[PBEsol] Hg1 Te4 Zn3 (P-43m): Hill shear modulus = 20.61 GPa, E_VRH = 53.91 GPa, mixing energy relative to HgTe and ZnTe in the F-43m structure = 10.35 meV per atom, νH = 0.308, longitudinal sound speed in the polycrystalline material = 3.410 km/s, polycrystalline transverse sound velocity = 1.797 km/s
[r2SCAN] HfGeO4 (I41/a), (001) surface, 5.3 Å film (remark: doubtful: it includes the strain energy of another functional's geometry): γ_surf = 1.2 J m-2
[PBEsol] fcc La (Fm-3m), (111) surface, 11.8 Å film: work function φ = 3.3 eV; vs lab value: La (P63/mmc): work function = 3.3 eV (thermal work function)
[PET-OMat-S+D3(BJ) (machine-learned potential)] CdZn2Te2Se (P3m1): formation enthalpy = -0.4 eV per atom
[bond-order (force field)] (110)-oriented Te1 Zn1 surface, film 13.1 angstroms in thickness: γ_surf = 0.7 J m-2; vs lab value: surface energy = 0.56 J/m² ((110) face, fracture energy, fracture experiments)
[PBE+D3(BJ)] Ga1 In1 Se2 (P3m1): lattice parameter a = 3.898 Å, unit-cell edge length c = 16.28 Å, ρ_calc = 5.310 g/cm³, average nearest-neighbour interatomic distance = 2.572 Å, mean interlayer spacing ⟨d⟩ = 8.141 Å
[PBE+D3(BJ)] Bi1 S1 Sb1 Te2 (P1): lattice parameter a = 4.188 Å, lattice constant b = 7.260 Å, unit-cell edge length c = 10.12 Å
[LDA] Ta (Im-3m), (110) surface, 4.6 Å film: calculated band gap Eg = 0.0 eV; vs lab value: bulk Ta (Im-3m): band gap = 0 eV (a metal, no gap)
[PBE] (11-20)-oriented Ba1 F4 Sr1 surface (R-3m), film 4.3 angstroms in thickness: ionization energy = 6.9 eV
[PET-OMat-S (machine-learned potential)] Cd1 Nb2 O7 Zn1 (C2): Hill shear modulus = 20.18 GPa, E_VRH = 55.69 GPa, highest zone-center phonon frequency of the computed cell = 845.6 cm⁻¹, νH = 0.380, longitudinal sound speed in the polycrystalline material = 4.691 km/s, polycrystalline transverse sound velocity = 2.065 km/s
[PBEsol] CrFe4 (C2/m), (100) surface, 11.4 Å film: work function φ = 4.2 eV
[HSE06] O8 Si1 Zr3 (Cmmm), niobium replacing zirconium (NbZr) (site 2 of 2), on 1 of 6 sublattice sites (remark: doubtful): calculated largest energy gap near the Fermi level = 2.051 eV
[LDA] CdHgS2, (11-20) film, about 8 Å thick ({110} on the underlying cubic axes), with Se for the outermost S: CBM depth below vacuum = 4.8 eV
[PBE] As2 Mg1 Sn1 (R3m), indium replacing magnesium (InMg), on 1 of 7 sublattice sites (remark: doubtful): density of electronic states g(E) within roughly 0.4 eV on either side of the Fermi level = 0.130 states/eV per atom
[LDA] (10-10)-oriented 2H-GaSb surface, film 11.2 angstroms in thickness: calculated minimum direct band gap = 0.696 eV; vs lab value: GaSb (P63mc): band gap = 0.84 eV (nanostructure, monochromated valence EELS onset)
[PBE] (11-20)-oriented Co1 O1 Pt1 Se1 surface (R3m), film 6.3 angstroms in thickness: ionization energy = 5.0 eV
[PBEsol] (10-10)-oriented N2 Nb1 Ta1 surface (P-3m1), film 7.5 angstroms in thickness: work function φ = 4.3 eV
[LDA] (010)-oriented α-Ga surface, film 11.6 angstroms in thickness (remark: doubtful): density of electronic states g(E) within roughly 0.2 eV on either side of the Fermi level = 0.559 states/eV per atom
[PBEsol] (11-20)-oriented Ge1 Si1 surface (R-3m), hydrogen-terminated film, 4.0 Å thick: ionization energy = 5.0 eV
[PBEsol] In2BrI (Amm2), (010) surface, 7.0 Å film: γ_surf = 0.2 J m-2
[HSE06] In1 Li1 Te2 (P3m1): calculated band gap Eg = 0.7 eV; vs lab value: In1 Li1 Te2 (chalcopyrite, I-42d): band gap = 1.46 eV
[PBE+D3(BJ)] Se2 V1 (P-3m1), 2D sheet, 2L (remark: not the ground state): cleaving energy = 0.6 J m-2
[PBE] BaSrCuO3 (Imm2), (010) surface, 4.0 Å film: work function φ = 2.7 eV
[PBEsol] Si4 Ti1 V1 (P2/c), neutral vanadium vacancy (Vac_V), 24-atom cell, chemical potentials of the pure elements (remark: doubtful: it includes the strain energy of another functional's geometry): E_f = 3.3 eV